Computed values

At the HISS level, Sr substituting for K (next to 6 Cl) in K5AuCl4 in C2/m (1 in 25) (remark: doubtful: the run may have ended in a false, metastable or unconverged electronic or spin state) shows a computed maximum gap around the Fermi energy of 3.253 eV, a total magnetic moment per cell of 1 Bohr magnetons and a maximum local spin moment of 0.062 Bohr magnetons.
At the PBEsol+D3(BJ) level, La substituting for Sr in SrHOI in C2/m (1 in 8) (remark: doubtful: the moment doesn't fit the electron count, so bands are partly filled on this k-mesh) shows a computed maximum gap around the Fermi energy of 3.804 eV and a computed E_gap (HOMO-LUMO) of 0.000 eV.
According to TASK, hexagonal tungstic oxide in #191 has a computed maximum gap around the Fermi energy of 1.353 eV and a computed E_gap (HOMO-LUMO) of 1.353 eV. When WO3 (P6/mmm) is measured, the band gap is 2.81 eV (nanostructure, UV-vis diffuse reflectance).
According to HSE06, neutral interstitial O (O_{i}) in LiLuNiSn in #216 (32-atom host supercell) has a computed maximum gap around the Fermi energy of 0.268 eV and a computed E_gap (HOMO-LUMO) of 0.268 eV.
At the LDA level, a neutral Nb vacancy (V_{Nb}) in Cu3NbS3Se in #160 (32-atom host supercell) shows a computed maximum gap around the Fermi energy of 1.062 eV and a computed E_gap (HOMO-LUMO) of 0.000 eV.
At the r2SCAN level, Na2In2SiS6 in #9 shows a computed maximum gap around the Fermi energy of 2.848 eV and a computed E_gap (HOMO-LUMO) of 2.848 eV. Experiment gives Na2In2SiS6 (Cc) a band gap of 3.27 eV (monoclinic).
According to HSE06, ordered Cd0.625Hg0.375Te in #8 has a computed maximum gap around the Fermi energy of 0.635 eV and a computed E_gap (HOMO-LUMO) of 0.635 eV.
According to r2SCAN+rVV10, Cd5Zn2S6Se in #160 has a computed maximum gap around the Fermi energy of 1.529 eV and a computed E_gap (HOMO-LUMO) of 1.529 eV.
At the GAM level, a Bi-for-vanadium substitution (Bi_{V}) in Rb2VAs2 in #72 (site fraction 1/6) shows a computed maximum gap around the Fermi energy of 0.267 eV and a computed E_gap (HOMO-LUMO) of 0.000 eV.
At the HSE06 level, a Mo-for-Nb substitution (Mo_{Nb}) in NbVO5 in #31 (Mo doping level: 12.5%) shows a computed maximum gap around the Fermi energy of 2.327 eV, a computed E_gap (HOMO-LUMO) of 2.327 eV and a total magnetic moment per cell of 1 Bohr magnetons.
According to PBEsol, KBiSTe in #160 has a computed maximum gap around the Fermi energy of 1.400 eV and a computed E_gap (HOMO-LUMO) of 1.400 eV.
According to DD-RSH-CAM, a neutral Hf vacancy (V_{Hf}) in TlHfS2F in #11 (30-atom host supercell) has a computed maximum gap around the Fermi energy of 2.234 eV and a computed E_gap (HOMO-LUMO) of 2.234 eV.